{"formula": "zincblende aluminum antimonide", "case": "(110) face, 6.6 Å thick film", "xc": "DFT-PBE", "electron affinity [eV]": 4.85, "experiment": "electron affinity 3.6 eV ((110) face, photoelectric threshold minus the band gap)"}